With MACE-MPA-0 (machine-learned potential), we obtain for Sn₄Au (No. 88) a volume of 26.6 Å3/atom. In experiments on Sn4Au (Aea2), the volume is 24.84 Å³/atom (diffraction).
Calculations on HgZnTe2 (I-42d) with r²SCAN0 yield a volume of 31.3 Å3/atom.
Calculations on HgNaRbF₆ (No. 149) with PBEsol yield a volume of 19.4 Å3/atom.
Calculations on Ni₂Pd₃ (No. 15) with MEAM (force field) yield a volume of 13.5 Å3/atom.
With PET-OMAD-S (machine-learned potential), we obtain for Hg₃SeTe₂ (No. 44) a volume of 32.6 Å3/atom.
With PBEsol, we obtain for MgZn2V2O8 (C2/m) a volume of 11.0 Å3/atom.
Calculations on Al₂MoTi₃ (No. 164) with r2SCAN yield a volume of 15.9 Å3/atom.
With r²SCAN+rVV10, we obtain for LaCoGeN (P4/nmm) a volume of 15.7 Å3/atom.